crystal & space group & system & observed & method & remark & calculated smallest direct gap [eV] \\
\hline
HgZnSSe & P3m1 & (11-20) surface, 8.1 Å film & - & HSE & - & 2.178 \\
argutite (germania) & - & (100) face, slab thickness = 8.9 Å & bulk GeO2 (rutile, P42/mnm): band gap = 4.68 eV & GGA-PBE & - & 2.097 \\
magnesium lead iodide MgPb$_{3}$I$_{8}$ & P2/m & - & - & GLLB-SC & - & 4.038 \\
BiSbSeTe$_{2}$ & R3m & sheet, number of layers: 2 & - & PBEsol+D3 & - & 0.466 \\
(11$\bar{2}$0)-oriented ordered Ga$_{0.4}$Al$_{0.6}$As$_{0.6}$Sb$_{0.4}$ surface & R3m & slab thickness = 4.2 Å & - & GGA-PBE & - & 1.652 \\
MgO & Pm-3n & (001) surface, 9.4 Å film & bulk MgO (magnesia, Fm-3m): band gap = 7.8 eV & HSE06@PBE & - & 2.103 \\
(010)-oriented ordered Ge$_{0.25}$Si$_{0.75}$ surface & Pmn2$_{1}$ & H-terminated 7.8 Å slab & - & r²SCAN & - & 1.413 \\
InGaN2 & Cm & (010) surface, 5.0 Å film & In0.5Ga0.5N (alloy, wurtzite, P63mc): band gap = 1.75 eV (film, 295 K, optical absorption) & LDA & - & 0.593 \\
zirconium tin sulfide ZrSnS$_{4}$ & P2/m & sheet, number of layers: 5 & - & B3LYP & - & 1.970 \\
(110)-oriented tetragonal lanthanum vanadate surface & - & slab thickness = 10.5 Å & - & LDA & - & 2.841 \\
(10$\bar{1}$0)-oriented hexagonal cadmium telluride surface & - & slab thickness = 4.0 Å & CdTe (P63mc): band gap = 1.47 eV (film, UV-Vis absorption) & PBE0@PBE & - & 3.090 \\
(11$\bar{2}$0)-oriented PbCdSeTe surface & R3m & slab thickness = 4.4 Å & - & HSE & - & 2.883 \\
SnSb$_{2}$Te$_{4}$ & R$\bar{3}$m & sheet, number of layers: 2 & - & r2SCAN+rVV10 & - & 0.445 \\
(11$\bar{2}$0)-oriented ordered In$_{0.5}$Ga$_{0.5}$As surface & P3m1 & slab thickness = 8.3 Å & In0.5Ga0.5As (alloy, F-43m): band gap = 0.72 eV (polycrystal, 300 K, direct, n = 5e16 to 2.5e18 cm-3, photoconductivity) & LAK & - & 1.704 \\
(100)-oriented ferroelectric orthorhombic hafnia surface & - & slab thickness = 10.4 Å & bulk HfO2 (monoclinic, P21/c): smallest direct gap = 5.61 eV (powder, 300 K, diffuse reflectance) & GGA-PBE & - & 4.285 \\
In2SeS & R3m & sheet, 3 layers & - & r2SCAN+D4 & - & 1.406 \\
(010)-oriented SnGeSiN$_{4}$ surface & P2$_{1}$/m & slab thickness = 7.8 Å & - & PBE+D3(BJ) & - & 0.271 \\
Ta2O5 & Pmmn & (010) surface, 13.0 Å film & bulk Ta2O5 (Amm2): band gap = 4.0 eV (powder, diffuse reflectance) & LDA & doubtful: the cell's symmetry or starting geometry may have kept it from a lower structure & 1.829 \\
(11$\bar{2}$0)-oriented KCaCO$_{3}$F surface & P$\bar{6}$m2 & slab thickness = 12.7 Å & - & HSE & - & 5.625 \\
ThOS (thorium oxysulfide) & P4/nmm & (100) face, slab thickness = 3.9 Å & ThOS (P4/nmm): optical gap = 2.22 eV (at an unstated temperature, by optical absorption, on a single crystal) & r²SCAN & - & 3.941 \\
(100)-oriented anti-Ruddlesden-Popper Ca$_{4}$P$_{2}$O surface & - & slab thickness = 11.3 Å & - & PBE+D3(BJ) & - & 0.217 \\
TlInSe$_{2}$ (thallium indium diselenide) & I4/mcm & - & smallest direct gap = 1.36 eV (TlSe type, single crystal, forbidden direct transition fit, optical absorption) & HSE & - & 0.829 \\
CaTa$_{2}$O$_{6}$ (calcium metatantalate) & P4$_{2}$/mnm & - & - & LDA & - & 2.524 \\
silver gold telluride AgAuTe & Cmcm & (100) face, slab thickness = 6.6 Å & - & PBEsol+D3(BJ) & - & 0.873 \\